Simulation summary

trigonal Hf2ZrSe6 (#162), freestanding sheet, 2 layers by PBE+D3(BJ) => electron affinity 5.11 eV
3R-MoTe2 (R3m), sheet, 4 layers by DFT (LDA) (remark: doubtful) => electron affinity 4.23 eV [expt.: MoTe2 (P63/mmc): electron affinity 4.14 eV (film, 5.6 nm, UPS valence edge combined with the Tauc gap)]
delafossite LaCuO2, (11-20) facet, 3.9 Å film by DFT-HSE06 => electron affinity 1.42 eV
trigonal GeSi3 (#156), (11-20) facet, 15.6 Å film, hydrogen-capped by DFT-PBEsol => electron affinity 3.59 eV
wurtzite cadmium(II) telluride (#186), (10-10) facet, 15.9 Å film by DFT-PBEsol => electron affinity 4.15 eV [expt.: CdTe (zinc blende, F-43m): electron affinity 4.28 eV (300 K)]
r-boron nitride (#160), freestanding sheet, 4 layers by DFT (LDA) (remark: doubtful) => electron affinity 2.23 eV [expt.: BN (cubic, F-43m): electron affinity -0.3 eV]
tetragonal BVS4 (#82), (100) facet, 10.1 Å film by DFT-PBEsol => electron affinity 5.14 eV
trigonal Si2CGe (#156), (11-20) facet, 7.0 Å film by DFT-PBEsol => electron affinity 4.90 eV
quartz (silicon(IV) oxide) (#154), (0001) facet, 5.5 Å film by HSEsol => electron affinity 4.43 eV [expt.: SiO2 (phase not stated): electron affinity 0.9 eV]
trigonal Pb3SSeTe (#156), (11-20) facet, 4.3 Å film by HSE06@PBE => electron affinity 3.12 eV
tetragonal hafnium titanate (#109), (110) facet, 9.4 Å film by DFT-PBE => electron affinity 4.63 eV
tetragonal K2Zn6O7 (#136), (100) facet, 10.8 Å film by DFT-PBEsol => electron affinity 3.98 eV